First-principles data

HfTi2VO8 in Pm, no. 6, +2.4% [100] uniaxial strain, lateral dimensions fixed; PET-OMat-S+D3(BJ) (machine-learned potential); energy relative to the unstrained structure 5.166 meV per atom; longitudinal stress in uniaxial tension (+) or compression (−) 6.137 GPa
rutile SnO2, starting from the rutile prototype; DFT (r2SCAN); modulus of rigidity (Hill average) 98.18 GPa; VRH Young's modulus 254.4 GPa; C11 253.9 GPa; C12 174.7 GPa; C13 151.9 GPa; C33 437.8 GPa [experimental value: shear modulus 101.8 GPa (rutile), Young's modulus 230 GPa (typical, dense ceramic), C11 262 GPa (single crystal, ultrasonic pulse superposition), C12 177.2 GPa (single crystal), C13 155.5 GPa (cassiterite (rutile structure), 298 K), C33 449.6 GPa (single crystal)]
YCrGe3 in P63/mmc, spins alternating (0001) planes; WC; theoretical electronic band gap 0.0 eV
Mn2CoNi in Pmmm, no. 47, (100) plane strained biaxially by +1.5%; DFT (PBEsol); D(E) averaged from about 0.4 eV below to about 0.4 eV above E_F 1.310 states/eV per atom; degree of spin polarisation around E_F -16.44 %; largest local spin magnetic moment μ_spin 2.660 μ_B
ordered Nb0.8Ta0.2N in I4/mmm, no. 139; DFT (PBEsol); D(E) averaged from about 0.2 eV below to about 0.2 eV above E_F 0.474 states/eV per atom
ordered Hf0.5Zr0.5NBr, two-dimensional structure, uniaxial strain of +3% in the sheet plane, transverse to the shortest primitive vector; DFT (r2SCAN); harmonic mean of the directional hole effective masses 1.341 m0
In2SiF6 in Fm-3m; DFT (LDA) (remark: without LO-TO splitting); highest Γ-point phonon frequency 728 cm⁻¹
HfGe4SiN8 in C2/m, no. 12, -2.25% [001] uniaxial strain, lateral dimensions fixed; DFT (PBEsol); mean nearest-neighbour distance 1.915 Å; shortest center-to-vertex distance in the N coordination polyhedron 1.846 Å; first-shell N bond distance (max.) 2.102 Å
ordered Sn0.125Si0.875 in Cm, no. 8; DFT (PBEsol) (remark: doubtful: the gap is so narrow that the bands may be crossed or inverted); theoretical electronic band gap 0.1 eV
HgZn2S3 in P3m1, no. 156; SCAN; theoretical E_g^dir 0.637 eV
HfNBr, sheet, +3% biaxial strain in its plane; DFT (PBE); E_vac − E_CBM 4.4 eV
ZnSiO3 in Cm, no. 8; DFT (PBEsol); E_f -2.0 eV atom⁻¹ [experimental value: ZnSiO3 (phase not stated): formation enthalpy -1262 kJ/mol]
MgHgTe10 in C2/m; MACE-MPA-0 (machine-learned potential) (remark: doubtful: it includes the strain energy of another functional's geometry); E_f -0.1 eV atom⁻¹
Ag2CrF5 in C2/c, no. 15; DFT (r2SCAN); largest local spin magnetic moment μ_spin 2.870 μ_B
GaB3N2P2 in Imm2, no. 44; GFN1-xTB (tight binding) (remark: without LO-TO splitting); highest Γ-point phonon frequency 1209 cm⁻¹
Ta2O5 in C2/m, no. 12, C2/m starting geometry; DFT (PBEsol); min. NN distance for Ta 1.857 Å
Ti2IrPdSi4 in Pm, no. 6; DFT (PBEsol); D(E) averaged from about 0.2 eV below to about 0.2 eV above E_F 0.445 states/eV per atom
AgYOS in Pmm2, no. 25; DFT (PBE); harmonic mean of the directional hole effective masses 1.086 m0
ordered Ge0.5Si0.5O2 in Cmmm, no. 65, (001) plane strained biaxially by +2.4%; DFT (PBEsol); lattice parameter a 6.208 Å; cell parameter along the b axis 6.276 Å; c lattice constant 2.750 Å; D_calc 5.106 g/cm^3; mean nearest-neighbour distance 1.825 Å; shortest center-to-vertex distance in the Si coordination polyhedron 1.793 Å
ordered Hf0.5Ti0.5O2 in P2_1/m, no. 11; DFT (PBE); theoretical E_g^dir 2.861 eV
ordered MgS0.5Te0.5 in P3m1, no. 156, (11-20) plane strained biaxially by +1.2%; DFT (PBE); energy relative to the unstrained structure 1.636 meV per atom; mean biaxial stress (tension positive) 0.789 GPa
ordered InGa0.5Al0.5O3 in P-6m2, no. 187, (0001) plane strained biaxially by +1.2%; DFT (PBEsol); energy relative to the unstrained structure 3.031 meV per atom; mean biaxial stress (tension positive) 3.591 GPa
WTi2SnS8 in C2/m, no. 12; DFT (PBE); E_f -0.8 eV atom⁻¹
Cd6Se5Te in R3, no. 146; PBE0@PBE; theoretical E_g^dir 2.203 eV